Computed values

1. NaNi3O6 in C2/m: r²SCAN+U site magnetic moment (max.) 2.04 μ_B, spontaneous magnetization 0.30 T
2. rhombohedral Li₂EuBe₂Si₂ in R3̄m: r²SCAN+rVV10 (remark: the magnetic order is undecided) site magnetic moment (max.) 6.70 μ_B, spontaneous magnetization 0.00 T, modulus of the electron spin polarization P(E_F) 0.0 %, energy of the lowest non-ferromagnetic order relative to the ferromagnetic state -2 meV per magnetic atom
3. monoclinic Rh₁₁Pt₇B₂ in Pm: r2SCAN site magnetic moment (max.) 0.43 μ_B, spontaneous magnetization 0.00 T, modulus of the electron spin polarization P(E_F) 0.0 %, energy of the lowest non-ferromagnetic order relative to the ferromagnetic state -1 meV per magnetic atom
4. hexagonal TlFeO₃ in P6₃/mmc: r2SCAN site magnetic moment (max.) 3.71 μ_B, spontaneous magnetization 0.00 T, energy of the lowest non-ferromagnetic order relative to the ferromagnetic state -227 meV per magnetic atom
5. tetragonal Mn₅PtSn₂ in P4/mmm: PBE site magnetic moment (max.) 3.16 μ_B, spontaneous magnetization 0.00 T, modulus of the electron spin polarization P(E_F) 0.0 %, energy of the lowest non-ferromagnetic order relative to the ferromagnetic state -60 meV per magnetic atom
6. triclinic RuI₂F₄ in P1̄: r²SCAN+rVV10 site magnetic moment (max.) 1.12 μ_B, spontaneous magnetization 0.00 T, energy of the lowest non-ferromagnetic order relative to the ferromagnetic state -9 meV per magnetic atom
7. tetragonal V₂MnSi₂ in P4/mbm: r2SCAN site magnetic moment (max.) 3.17 μ_B, spontaneous magnetization 0.00 T, modulus of the electron spin polarization P(E_F) 0.0 %, energy of the lowest non-ferromagnetic order relative to the ferromagnetic state -70 meV per magnetic atom
8. tetragonal LaMnPO in P4/nmm: r²SCAN+rVV10 site magnetic moment (max.) 3.69 μ_B, spontaneous magnetization 0.00 T, energy of the lowest non-ferromagnetic order relative to the ferromagnetic state -530 meV per magnetic atom [measured: ordered moment = 3.28 μB (ZrCuSiAs type tetragonal, powder, for Mn, neutron diffraction)]
9. hexagonal EuZnSi in P6₃/mmc: PBE site magnetic moment (max.) 6.74 μ_B, spontaneous magnetization 1.24 T, modulus of the electron spin polarization P(E_F) 93 %, energy of the lowest non-ferromagnetic order relative to the ferromagnetic state 26 meV per magnetic atom
10. Gd(OH)3·H2O in Pmn21: r²SCAN+rVV10 (remark: the magnetic order is undecided) site magnetic moment (max.) 6.90 μ_B, spontaneous magnetization 0.00 T, energy of the lowest non-ferromagnetic order relative to the ferromagnetic state 0.0 meV per magnetic atom
11. rhombohedral NaCuNiF₆ in R3: r²SCAN+U site magnetic moment (max.) 1.61 μ_B, spontaneous magnetization 0.00 T, energy of the lowest non-ferromagnetic order relative to the ferromagnetic state -201 meV per magnetic atom
12. tetragonal NbVC₂ in I4₁/amd: r2SCAN site magnetic moment (max.) 0.69 μ_B, spontaneous magnetization 0.00 T, modulus of the electron spin polarization P(E_F) 0.0 %, energy of the lowest non-ferromagnetic order relative to the ferromagnetic state -32 meV per magnetic atom